formula & space group & theory & volume per atom [Å³ per atom] & experiment \\
\hline
InAuLa & P-62m, hexagonal & r²SCAN & 25.4 & volume 24.79 Å³/atom (diffraction) \\
Cs4UO10P2 & P42/nmc, tetragonal & r²SCAN & 19.5 & - \\
In2Zn2Ag7 & Imm2, orthorhombic & r²SCAN & 18.1 & - \\
Cd2HgCs2Se4 & C2/m, monoclinic & r2SCAN+rVV10 & 31.3 & - \\
ScPd12Sn3 & P4/mmm & r²SCAN & 15.9 & - \\
AlZn5Rh6 & Cmmm, orthorhombic & r²SCAN & 13.3 & - \\
Os2Ge3 & Pbcn & r²SCAN & 15.4 & volume 14.96 Å³/atom (diffraction) \\
LaSrPS & R3m, rhombohedral & r2SCAN+rVV10 & 27.8 & - \\
Ir6RhMo & P-6m2, hexagonal & r²SCAN & 14.3 & - \\
ordered Ba0.8125Ca0.1875 & Amm2, orthorhombic & r²SCAN & 62.1 & - \\
CuSmSrSe2S & Cmcm, orthorhombic & r²SCAN & 24.0 & - \\
Sn8AuLa2 & P4/mmm, tetragonal & r²SCAN & 27.4 & - \\
BaAuZn2Sn & I4mm & r²SCAN & 24.1 & - \\
Zn2Ag2Mg & P4/mbm, tetragonal & r²SCAN & 16.9 & - \\
Zn2Ag2Y3 & C2/m, monoclinic & r²SCAN & 22.3 & - \\
SnSc4CSb & Cmcm, orthorhombic & r²SCAN & 21.0 & - \\
GaRuCu2 & P4/mmm, tetragonal & r²SCAN & 12.7 & - \\
Ir5La2Ge3 & Ibam, orthorhombic & r²SCAN & 18.8 & - \\
C10H10O7 & P-1, triclinic & r2SCAN+rVV10 & 9.1 & - \\
UKSe2Cl & P21/m, monoclinic & r2SCAN+rVV10 & 31.5 & - \\
GaBiTe2 & R-3m, rhombohedral & r2SCAN+rVV10 & 30.3 & - \\
Pt2Fe & Immm, orthorhombic & r²SCAN & 14.5 & - \\
TiMn4Co10Ga5 & R-3m & r²SCAN & 11.7 & - \\
ScMg2Au3 & P-3m1 & r²SCAN & 18.1 & - \\
Pt3Sr2Si5 & Ibam, orthorhombic & r²SCAN & 18.1 & - \\
GaAu3Cu2 & Cmmm, orthorhombic & r²SCAN & 15.2 & - \\
Ti4AuGeC2 & P-6m2 & r²SCAN & 13.6 & - \\
Ni5Ir4Ga4 & I4/m & r²SCAN & 12.7 & - \\
PuIn2NaI6 & R3, rhombohedral & r2SCAN+rVV10 & 42.4 & - \\
CuPtCoTi & Pmmm, orthorhombic & r²SCAN & 13.0 & - \\
CaMg4V3O12 & Cc & r2SCAN+U & 11.4 & - \\
K3Ag2NpCl9 & P-3m1 & r2SCAN+U & 30.3 & - \\